Calculated properties

As measured, MgTe (P63mc) has a band gap of 3.49 eV (β, wurtzite, direct). With DFT (PBEsol), we obtain for wurtzite MgTe a computed widest DOS gap near the Fermi level EF of 2.385 eV and a computed energy gap between occupied and unoccupied states of 2.385 eV.
With HSE06@PBE, we obtain for a neutral N vacancy (site 1 of 4) in AlB5N6 (R3) (48-atom cell) a computed widest DOS gap near the Fermi level EF of 2.143 eV, a computed energy gap between occupied and unoccupied states of 1.207 eV, a total magnetization of the cell of 1 μ_B and a maximum local spin moment of 0.139 μ_B.
With HSEsol, we obtain for Hf substituting for V (5-fold site) in NaV3O8 (P21/m) (16.7% Hf) a computed widest DOS gap near the Fermi level EF of 1.685 eV, a computed energy gap between occupied and unoccupied states of 0.605 eV, a total magnetization of the cell of 1 μ_B and a maximum local spin moment of 0.707 μ_B.
With AM05, we obtain for oxygen-site nitrogen (N_{O}) (4-fold site) in ordered Sn0.5Si0.5O2 (Cmmm, #65) (25% N substitution) (remark: doubtful) a computed widest DOS gap near the Fermi level EF of 0.823 eV.
When undoped AlAs (F-43m) is measured, the band gap is 2.2 eV (298 K). With r2SCAN+D3(BJ), we obtain for a neutral Al interstitial in wurtzite AlAs (P63mc) (48-atom cell) a computed widest DOS gap near the Fermi level EF of 1.100 eV and a computed energy gap between occupied and unoccupied states of 0.000 eV.
In experiments on Hf0.5Ti0.5O2 (orthorhombic, Pbcn), the optical gap is 3.42 eV (film, annealed, indirect allowed transition, XPS Hf:Ti 0.38:0.62, optical absorption). Calculations on a neutral hafnium monovacancy (V_{Hf}) in ordered Hf0.5Ti0.5O2 (Pmc21, #26) (periodic cell with 24 atoms) with SCAN yield a computed widest DOS gap near the Fermi level EF of 2.227 eV and a computed energy gap between occupied and unoccupied states of 0.575 eV.
With HSE06 hybrid DFT, we obtain for a freestanding sheet of HfZr2S6 a computed widest DOS gap near the Fermi level EF of 1.979 eV and a computed energy gap between occupied and unoccupied states of 1.979 eV.
With revPBE, we obtain for a neutral Al vacancy in AlTaO4 (Pbcn) (48-atom cell) a computed widest DOS gap near the Fermi level EF of 3.302 eV and a computed energy gap between occupied and unoccupied states of 0.000 eV.
As measured, undoped CuAl0.5Ga0.5O2 (alloy, R-3m) has a band gap of 2.84 eV (optical absorption). With B3LYP, we obtain for a neutral Cu-on-Ga antisite in Cu2GaAlO4 (P-3m1) (under -1.2% of biaxial strain in the (0001) plane, 32-atom cell) a computed widest DOS gap near the Fermi level EF of 1.693 eV, a computed energy gap between occupied and unoccupied states of 0.981 eV, a total magnetization of the cell of 2 μ_B and a maximum local spin moment of 0.918 μ_B.
In the lab, InP (P63mc) shows a band gap of 1.42 eV (nanostructure, 300 K, photoluminescence). With DFT (PBEsol), we obtain for phosphorus-site tellurium (Te_{P}) in WZ InP (on 1 of 18 sublattice sites) a computed widest DOS gap near the Fermi level EF of 0.548 eV and a computed energy gap between occupied and unoccupied states of 0.000 eV.
With HSE06 hybrid DFT, we obtain for a neutral sodium monovacancy (V_{Na}) (site 2 of 2) in Na2TaNbO6 (R3, #146) (periodic cell with 40 atoms) a computed widest DOS gap near the Fermi level EF of 3.696 eV, a computed energy gap between occupied and unoccupied states of 0.000 eV, a total magnetization of the cell of 1 μ_B and a maximum local spin moment of 0.069 μ_B.
When SiO2 (quartz, P3121) is measured, the band gap is 9.3 eV (single crystal, 298 K, indirect). Calculations on alpha-cristobalite SiO2 (P41212) with HSE06@PBE yield a computed widest DOS gap near the Fermi level EF of 7.406 eV and a computed energy gap between occupied and unoccupied states of 7.406 eV.